First-principles data

1. TlGaSSe (P3m1): vdW-DF-cx (remark: doubtful: the gap is so narrow that the bands may be crossed or inverted) calculated electronic band gap 0.0 eV
2. γ-germanium(IV) nitride: WC calculated electronic band gap 2.1 eV
3. WMo3Se2Te6 (P3m1): DFT-r2SCAN calculated electronic band gap 0.4 eV
4. Cu2GaAlO4 (P-3m1): GW (G0W0@PBE) calculated electronic band gap 2.3 eV [experiment: CuAl0.5Ga0.5O2 (alloy, R-3m): band gap = 2.84 eV (optical absorption)]
5. La2NiZnS6 (R-3), at 1 GPa: DFT-PBE calculated electronic band gap 0.0 eV
6. Pt2Pd2GeSi3 (Pm), +1.5% uniaxial strain along [001]: DFT-r2SCAN calculated electronic band gap 0.0 eV
7. AuScSeTe (P3m1), at 2 GPa: HSEsol calculated electronic band gap 0.6 eV
8. V2SbTe2 (P63/mmc), on the lattice of Ni2SbTe2: DFT (LDA) calculated electronic band gap 0.0 eV
9. MnTiCl6, 2D slab, -1.2% biaxial strain in its plane: DFT-PBE calculated electronic band gap 0.7 eV
10. NbNi2Zn (P4/mmm): DFT-PBEsol calculated electronic band gap 0.0 eV
11. B2 RuTa (Pm-3m): MS2 calculated electronic band gap 0.0 eV
12. monoclinic gallium sesquisulfide: DFT-PBEsol calculated electronic band gap 1.8 eV [experiment: band gap = 3.2 eV]
13. Zr3NbTi4Si8 (Pmm2): DFT-r2SCAN calculated electronic band gap 0.0 eV
14. PdNi2GeSi2 (P4mm), at 4 GPa: rVV10 calculated electronic band gap 0.0 eV
15. LuVHg (Fmm2), -2% biaxial strain in the (010) plane: vdW-DF-cx calculated electronic band gap 0.0 eV
16. InGa3Al2Sb6 (Cm): HSE06@PBE calculated electronic band gap 0.8 eV
17. HfTi4S3Se7 (P3m1), +1.2% biaxial strain in the (0001) plane: r2SCAN+D3(BJ) calculated electronic band gap 0.0 eV
18. tetragonal perovskite PTO, +0.75% uniaxial strain along [110]: GW (G0W0@LDA) calculated electronic band gap 3.6 eV
19. ZrSnS4 (P-4m2): SCAN calculated electronic band gap 0.0 eV
20. B2NP (P3m1): DFT-HSE06 calculated electronic band gap 1.0 eV
21. IGZO (InGaZnO4) (R3m): GW (G0W0@PBEsol) calculated electronic band gap 2.9 eV [experiment: InGaZnO4 (R-3m): band gap = 3.27 eV (powder, optical gap)]
22. In3GaTeSe3 (Cm), +2% uniaxial strain along [001], other dimensions held: optB86b-vdW (remark: doubtful: the gap is so narrow that the bands may be crossed or inverted) calculated electronic band gap 0.1 eV
23. perovskite lanthanum lutetium oxide: PBE0@PBE calculated electronic band gap 8.3 eV [experiment: optical gap = 5.6 eV (at an unstated temperature, on a single crystal)]
24. KBaH3 (Pm-3m): PBE0@PBE calculated electronic band gap 3.5 eV